Calculated properties

| crystal | symmetry | system | theory | remark | result | observed |
|---|---|---|---|---|---|---|
| GaUZn | P6_3/mmc | - | PBEsol+D3(BJ)-ATM | - | magnetization M 0.7 μB/atom | - |
| V2W5 | C2/m | - | PBEsol+DMFT | - | calculated bandgap energy 0.0 eV | - |
| HfV2C2 | R-3m | -1.5% uniaxial strain along [11-20] | PBEsol | - | average volume per atom 11 Å³ per atom | - |
| Pd6NiBi | P4/mmm | - | HSE03 | - | calculated bandgap energy 0.0 eV | - |
| ordered Hf0.75Zr0.25S2 | R-3m | - | rev-vdW-DF2 | - | calculated minimum vertical band gap 0.829 eV | - |
| CuMnNaSe2 | Cm | - | PBEsol | - | average volume per atom 20 Å³ per atom | - |
| O4VW | I4_1md | +3% strain applied along the [100] axis | WC | - | calculated bandgap energy 0.0 eV | - |
| Ge2PbSi | Amm2 | - | WC | - | density of states N(E) averaged over approximately EF ± 0.2 eV 0.086 states/eV per atom | - |
| C46H44N6Se2 | P-1 | - | r2SCAN+D3(BJ) | - | shear modulus (VRH average) 3.65 GPa; polycrystalline Young's modulus (Hill) 9.92 GPa; Poisson's ratio νH in the Hill approximation 0.359 | - |
| Bi2SbS4 | Imma | - | PBEsol | - | K0 52 GPa | - |
| B4Fe3Mo | Cc | - | optPBE-vdW | - | density of states N(E) averaged over approximately EF ± 0.4 eV 0.771 states/eV per atom; near-EF spin polarization -36.94 %; largest atomic spin magnetic moment 1.705 μ_B | - |
| CdSe | P4_2/mnm | (100) plane strained biaxially by +1.5% | Stillinger-Weber (force field) | - | average volume per atom 31 Å³ per atom | unstrained CdSe (P63mc): volume = 28.05 Å³/atom (diffraction) |
| Al2C2CrHf3 | P3m1 | - | SevenNet-0 (machine-learned potential) | without LO-TO splitting | top zone-centre optical mode 592 cm-1 | - |
| Ir2Mo3Nb4 | P-3m1 | - | LDA | - | density of states N(E) averaged over approximately EF ± 0.2 eV 0.931 states/eV per atom | - |
| Ge2MnNiSr | I-4m2 | -1.5% (110) biaxial strain, out-of-plane dimension fixed | GAM | - | magnetization M 0.7 μB/atom | - |
| rock-salt HgO | Fm-3m | at 16 GPa | PBEsol | - | calculated bandgap energy 0.0 eV | HgO (Pnma) at ambient pressure: band gap = 1.9 eV (powder) |